Simulation summary

PET-OMat-S (machine-learned potential) predicts that MgFeIr2 (space group #225) has a ΔE_f of -0.17 eV per atom. r2SCAN gives Hf5Pt4Au (space group P4/mmm) a mass density of 16.83 g/cm^3, an average nearest-neighbour interatomic distance of 2.863 Å, a cell parameter a of 3.352 Å, a unit-cell parameter c of 16.42 Å and a mean distance d_avg of the 12 nearest atoms from the Hf site of 3.024 Å. r²SCAN+rVV10 gives Ni2PbGa2 (space group #194) a DOS near E_F (about ±0.2 eV) of 0.379 states/eV per atom. TASK predicts that NiGeO2 (space group P1) (at 4 GPa) has a calculated energy gap of 0.27 eV. rev-vdW-DF2 predicts that Mo4SSe3Te4 (space group #8) has a cell volume per atom of 22.7 Å3/atom. OFR2 gives CaFePdSi2 (space group #119) a DOS near E_F (about ±0.2 eV) of 0.422 states/eV per atom. HSE06 gives MgHgZn2Te4 (space group #42) a calculated energy gap of 1.79 eV. PBEsol gives FePtCuNi2 (space group #6) (Pm order with 47% unlike pairs) a cell parameter a of 4.499 Å, a cell length b of 2.595 Å, a unit-cell parameter c of 10.37 Å, a mass density of 11.97 g/cm^3, an average nearest-neighbour interatomic distance of 2.481 Å and a ∠(a, c) of the conventional cell of 98.39 deg. PET-OMAD-S+D3(BJ) (machine-learned potential) gives C28H20F4N6 (space group #11) (remark: without LO-TO splitting) an ω_max(Γ) of 3281 cm^-1. r2SCAN predicts that AuPd2NiSn2 (space group P3m1) has a ΔE_f of -0.26 eV per atom. MACE-MPA-0 (machine-learned potential) gives La2CrIr3P4 (space group P-4m2) an elastic stiffness c44 of 60.98 GPa, a ν (Hill average) of 0.306, a longitudinal wave velocity of the polycrystalline aggregate of 4.609 km s⁻¹, a transverse wave speed c_T in a polycrystalline solid of 2.437 km s⁻¹ and a Debye temperature from elastic constants of 313.7 K. HSEsol predicts that Mg5La (space group #123) has a calculated energy gap of 0.00 eV. HSE06 gives HfNi5 (space group #65) a DOS near E_F (about ±0.2 eV) of 0.391 states/eV per atom. HSE06+D3(BJ) gives C4H6O (space group #15) a calculated energy gap of 5.20 eV. r2SCAN gives MgFePd6 (space group #63) a DOS near E_F (about ±0.4 eV) of 0.743 states/eV per atom, a spin polarisation of the electronic states near the Fermi level of -31.12 %, a largest atomic spin magnetic moment of 3.526 μ_B and a configurational energy (I4mm ordering taken as zero) of 3.193 meV atom⁻¹. HISS predicts that AuZnGa2 (space group Cmcm) has a DOS near E_F (about ±0.2 eV) of 0.228 states/eV per atom. WC gives Ta2Co6B (space group #225) (no spin) a DOS near E_F (about ±0.2 eV) of 0.772 states/eV per atom. MACE-MPA-0 (machine-learned potential) predicts that Ca3MgC6 (space group #6) (remark: doubtful: it relaxed to a cell whose proportions differ from the given one's by over 8%) has a cell volume per atom of 15.4 Å3/atom. PBEsol gives MgVS2 (space group #12) a cell volume per atom of 16.0 Å3/atom. HSE12 gives La6In2GaGe (space group #22) a DOS near E_F (about ±0.2 eV) of 0.489 states/eV per atom. HSE06 gives SrBiF5 (space group #71) a calculated energy gap of 5.16 eV. HSE06 gives Li2CdSnS4 (space group #121) a calculated energy gap of 3.05 eV. Experimentally, Li2CdSnS4 (Pmn21) has a band gap of 3.26 eV (powder, diffuse reflectance). WC gives Ba2CoOsO6 (space group #123) (P4/mmm order with 33% unlike pairs) a total magnetic moment per atom of 0.30 μB per atom. r²SCAN+rVV10+SOC predicts that Pb4Cd2O4BrCl3 (space group P1) (+0.75% biaxial strain in the (010) plane) has a directional harmonic mean hole mass ⟨1/m_h*⟩⁻¹ of 1.329 m_0. DD-PBE0 predicts that AgAlGeO4 (space group #82) has a calculated energy gap of 3.29 eV. PET-OMat-S (machine-learned potential) predicts that Ba2MgHgO4 (space group P2/m) has a bulk elastic modulus of 44 GPa. PET-MAD-S 1.6 (machine-learned potential) predicts that Tl2AgSb (space group #38) has a polycrystalline shear modulus in the Voigt-Reuss-Hill approximation of 6.92 GPa, an E_Hill of 19.10 GPa, a ν (Hill average) of 0.379, a longitudinal wave velocity of the polycrystalline aggregate of 1.985 km s⁻¹, a transverse wave speed c_T in a polycrystalline solid of 0.875 km s⁻¹ and a Debye temperature from elastic constants of 95.39 K. PBEsol predicts that CoPd5 (space group #187) (-0.8% biaxial strain in the (0001) plane) has a total magnetic moment per atom of 0.60 μB per atom. r2SCAN predicts that ZrS2 (space group #59) has a cell volume per atom of 18.7 Å3/atom. r2SCAN predicts that FeSn2 (space group #70) has a bulk elastic modulus of 78 GPa. SG4 gives La2AgPb (space group #225) a ΔE_f of -0.44 eV per atom. r2SCAN predicts that RbDyO2 (space group #166) has a cell volume per atom of 17.1 Å3/atom. In the lab, RbDyO2 (R-3m) shows a volume of 16.96 Å³/atom (diffraction).